Simulation summary

1. Na₂ClI (space group Amm2): PW91 (remark: doubtful) reciprocal of the direction-averaged inverse hole effective mass 0.880 m₀
2. RuCoB (space group Fmmm): PET-OMat-S (machine-learned potential) Voigt–Reuss–Hill shear modulus 73.94 GPa, Young's modulus E in the Hill approximation 202.5 GPa, Voigt-Reuss-Hill Poisson ratio ν_VRH 0.369, longitudinal sound speed in the polycrystalline material 6.184 km/s, polycrystalline shear wave velocity 2.814 km/s, Debye characteristic temperature from elastic data 436.5 K
3. Cs2NaFeF6 (space group Fm-3m), -4.5% biaxial strain in the (001) plane: PBEsol cell volume per atom 15.8 Å^3/atom [experiment: unstrained Cs2NaFeF6 (Fm-3m): volume 16.68 Å³/atom (diffraction)]
4. ferrous sulfide (space group P6₃/mmc): PBE mean density of states in a window of roughly ±0.2 eV centred on EF 1.045 states/eV per atom, average electron speed at the Fermi level 2.684 10⁵ m/s
5. ruthenium(VIII) oxide (space group C2/c), ε_[001] = +0.8%, uniaxial: rev-vdW-DF2 cell volume per atom 15.4 Å^3/atom
6. Ge₄Sn (space group C2/m): GFN1-xTB (tight binding) cell volume per atom 25.7 Å^3/atom
7. silicon dioxide (space group Fd3̄m), ε_[001] = -1.2%, uniaxial: non-SCC DFTB (tight binding) cell volume per atom 16.2 Å^3/atom [experiment: unstrained SiO2 (Fd-3m): volume 15.04 Å³/atom (diffraction)]
8. TiWCO (space group R3m): RPBE mean density of states in a window of roughly ±0.2 eV centred on EF 0.263 states/eV per atom, average electron speed at the Fermi level 5.161 10⁵ m/s
9. Zn₅Cd₃ (space group Pmm2): PET-MAD-S 1.6 (machine-learned potential) (remark: doubtful: it relaxed to a cell whose proportions differ from the given one's by over 8%; without LO-TO splitting) ω_max(Γ) 199 cm^-1
10. W2Te3S, sheet, -1.5% biaxial strain in its plane: PBEsol ΔE vs. the undeformed cell 6.471 meV per atom, avg. in-plane σ2D (tension > 0) -2.021 N/m
11. anti-CdI2-type tantalum hemicarbide, +1% (0001) biaxial strain: WC (remark: doubtful) average electron speed at the Fermi level 4.023 10⁵ m/s
12. TiZrN₂ (space group P4/mmm): r²SCAN mean density of states in a window of roughly ±0.2 eV centred on EF 0.413 states/eV per atom, average electron speed at the Fermi level 7.405 10⁵ m/s, total energy with respect to the P6̄m2 structure -67.96 meV per atom
13. Ir₂WTi (space group P4/mmm): MACE-MPA-0 (machine-learned potential) (remark: without LO-TO splitting) ω_max(Γ) 215 cm^-1
14. Hf2ZrTiO8 (space group Cm): r²SCAN CBM effective mass 1.18 m₀
15. KLaSi4 (space group Pmmm), +3% biaxial strain in the (100) plane: PBE longest La bond length in the first coordination shell 3.445 Å, out-of-plane strain normal to (100) -1.257 %
16. Zn₅Mg₃O₈ (space group P3m1), P3m1-type order, 25% pairs of dissimilar atoms: HSE03 computed band gap 2.78 eV